iron(II) perrhenate (FeRe₂O₈) in P1̄ by r2SCAN+U -> cell volume per atom 30.6 Å3/atom
Ti6ZnGe in Pm-3 by r²SCAN -> formation energy from the elements -0.28 eV atom⁻¹
NdCuGa3 in I4mm by PBEsol -> calculated density 7.71 g/cm3, Fermi-level density of states 0.26 per eV per atom
Ba₂TaO₃(BO₃) in Cmc2₁ by r²SCAN -> calculated density 6.21 g/cm3, formation energy with respect to competing phases 27 meV per atom, cohesive energy 6.66 eV atom⁻¹
actinium oxybromide (AcOBr) in P4/nmm by HSE06 -> calculated minimum vertical gap between the valence and conduction bands 5.46 eV
Sc₃Ti₂VSi₃ in Pmmn by PBE -> calculated band gap Eg 0.00 eV
Li₃Cr₂SiF₁₂ in Fddd by r2SCAN+U -> calculated minimum vertical gap between the valence and conduction bands 1.39 eV
GaHfTaO₆ in Cc by PBE -> cell volume per atom 13.2 Å3/atom
CoMnF6 in P2/c by r2SCAN+U -> calculated density 3.89 g/cm3, formation energy with respect to competing phases 42 meV per atom
Mn₂NiH₆ in Immm by r²SCAN -> cell volume per atom 6.0 Å3/atom
Y₈Ge₃I₈ in R3̄m by r2SCAN+rVV10 -> calculated density 5.10 g/cm3, formation energy with respect to competing phases 37 meV per atom, cohesive energy 4.43 eV atom⁻¹, Fermi-level density of states 0.44 per eV per atom
lithium thiogallate (LiGaS₂) in P3₁21 by vdW-DF3-opt2 -> magnetic moment 0.00 μ_B/atom
NaSb3F10 in P63 by r²SCAN -> cell volume per atom 16.0 Å3/atom; vs experimental value: volume = 16.14 Å³/atom (diffraction)
arsenic trisulfide (As₂S₃) in P6₃cm by r2SCAN+rVV10 -> magnetic moment 0.00 μ_B/atom
CsMnF₄ in P4/mbm by r2SCAN+rVV10 -> cell volume per atom 16.5 Å3/atom; vs experimental value: CsMnF4 (P4/nmm): volume = 16.66 Å³/atom (diffraction)
Cs₂ThCl₆ in P3̄m1 by r²SCAN -> formation energy from the elements -2.50 eV atom⁻¹; vs experimental value: formation enthalpy = -2128 kJ/mol (298 K, solution calorimetry in hydrochloric acid)